tetragonal O2 Si1 (space group I4/mmm) by DFT (r2SCAN) -> density 1.55 g/cm³, energy above competing phases 20 meV/atom, cohesive energy 6.45 eV/atom; vs experimental value: O2 Si1 (amorphous, fused quartz fiber): density = 2.2 g/cm³; O2 Si1 (phase not stated): cohesive energy = 1864.9 kJ/mol (enthalpy of atomisation at 298 K)
NiMnTc2O6 (space group R-3) by r2SCAN+rVV10 -> energy of formation -1.65 eV/atom
orthorhombic barium magnesium hydride BaMgH$_{4}$ (space group Cmcm) by DFT (r2SCAN) -> energy of formation -0.50 eV/atom
cubic lithium beryllium oxide Li$_{2}$Be$_{2}$O$_{3}$ (space group I2$_{1}$3) by hybrid DFT (HSE06) -> calculated band gap 6.46 eV
orthorhombic sodium palladium selenide Na$_{2}$PdSe$_{2}$ (space group Cmc2$_{1}$) by r2SCAN+rVV10 -> density 4.68 g/cm³, energy above competing phases -31 meV/atom, cohesive energy 3.36 eV/atom
Pb3(PF6)F5 (space group P1) by DFT (LDA) -> energy of formation -2.68 eV/atom
monoclinic lutetium cobalt rhodium oxide Lu$_{2}$CoRhO$_{6}$ (space group P2$_{1}$/c) by hybrid DFT (HSE06) -> calculated least direct gap 2.71 eV, density 9.65 g/cm³
orthorhombic SrCaSn intermetallic (space group Pnma) by DFT (r2SCAN) -> calculated band gap 0.60 eV
RbRhO2 (space group P63/mmc) by DFT (PBE) -> density 6.59 g/cm³, energy above competing phases -57 meV/atom, cohesive energy 4.14 eV/atom
monoclinic Cl1 H1 Mg1 O1 (space group P2$_{1}$/m) by vdW-DF3-opt2 -> energy of formation -1.99 eV/atom; vs experimental value: Cl1 H1 Mg1 O1 (phase not stated): formation enthalpy = -191.3 kcal/mol, or -2.074 eV/atom (298 K)
orthorhombic rubidium lanthanum zinc telluride RbLaZnTe$_{3}$ (space group Cmcm) by r2SCAN+rVV10 -> density 5.14 g/cm³, energy above competing phases 14 meV/atom, cohesive energy 3.70 eV/atom
B2 TiZn(210) by DFT (r2SCAN) -> surface energy 2.22 J/m2
tetragonal Bi1 Cl1 O2 Zn1 (space group P4mm) by HSE06+D3 -> calculated least direct gap 4.23 eV, calculated band gap with spin-orbit coupling 3.15 eV, density 6.55 g/cm³, energy above competing phases 45 meV/atom
CeNiCu (space group Pnma) by DFT (r2SCAN) -> volume 17.1 Å³/atom
hexagonal cesium vanadium iodide CsVI$_{3}$ (space group P6$_{3}$/mmc) by r2SCAN+U+rVV10 -> energy of formation -1.21 eV/atom
monoclinic F1 Gd1 O3 Se1 (space group P2$_{1}$/m) by DFT (r2SCAN) -> energy of formation -2.52 eV/atom
trigonal thallium niobium vanadium chloride Tl$_{2}$NbVCl$_{6}$ (space group P$\bar{3}$m1) by r2SCAN+rVV10 -> largest atomic moment 2.25 μB, magnetisation 0.00 T, lead of parallel spins over the best other order -245 meV per magnetic atom
trigonal cesium lithium cadmium sulfide CsLiCdS$_{2}$ (space group P3m1) by DFT (r2SCAN) -> density 4.01 g/cm³, cohesive energy 3.06 eV/atom
CaNiAl2H2 (space group Pmmn), no spin by DFT (r2SCAN) -> energy of formation -0.43 eV/atom
tetragonal promethium palladium boride Pm$_{2}$Pd$_{6}$B (space group P4/mmm) by DFT (r2SCAN) -> volume 16.9 Å³/atom
rhombohedral Lu$_{3}$Pt$_{4}$ intermetallic (space group R$\bar{3}$) by DFT (PBE) -> net moment 0.00 μB/atom
LiBiO3 (space group R3c) by hybrid DFT (HSE06) -> calculated band gap 1.84 eV; vs experimental value: LiBiO3 (Pccn): optical gap = 1.63 eV (diffuse reflectance)
cubic silver palladium oxide AgPd$_{3}$O$_{4}$ (space group Pm$\bar{3}$n) by DFT (PBEsol) -> net moment 0.00 μB/atom
triclinic Ag1 As1 Rb2 S4 (space group P$\bar{1}$) by r2SCAN+rVV10 -> net moment 0.00 μB/atom
tetragonal hafnium fluoride HfF$_{4}$ (space group I4/mmm) by DFT (r2SCAN) -> density 6.39 g/cm³, cohesive energy 5.92 eV/atom; vs experimental value: HfF4 (C2/c): cohesive energy = 5.97 eV per atom (heats of formation); HfF4 (monoclinic, C2/c): density = 7.13 g/cm³
monoclinic B2 Ba1 O6 Si1 (space group P2$_{1}$/c) by DFT (r2SCAN) -> calculated band gap 6.14 eV
tetragonal strontium tantalum vanadium oxide Sr$_{3}$Ta$_{2}$V$_{2}$O$_{12}$ (space group P4/mmm) by r2SCAN+U -> volume 12.5 Å³/atom
cubic TmIn$_{3}$ intermetallic (space group Pm$\bar{3}$m) by DFT (PBE) -> volume 24.7 Å³/atom; vs experimental value: volume = 22.10 Å³/atom (diffraction)
rhombohedral Br1 O1 Y1 (space group R$\bar{3}$m) by DFT (r2SCAN) -> energy of formation -3.22 eV/atom
frankdicksonite (BaF$_{2}$) by DFT (PBE) -> centre of the filled Ba p states -8.06 eV, height of the F p band's lower edge above the Ba p band's upper edge 5.87 eV
hexagonal InPbBi$_{2}$ intermetallic (space group P$\bar{6}$m2) by DFT (r2SCAN) -> volume 34.3 Å³/atom
tetragonal iron vanadium fluoride FeVF$_{6}$ (space group P4/mmm) by r2SCAN+U -> density 3.18 g/cm³, energy above competing phases 17 meV/atom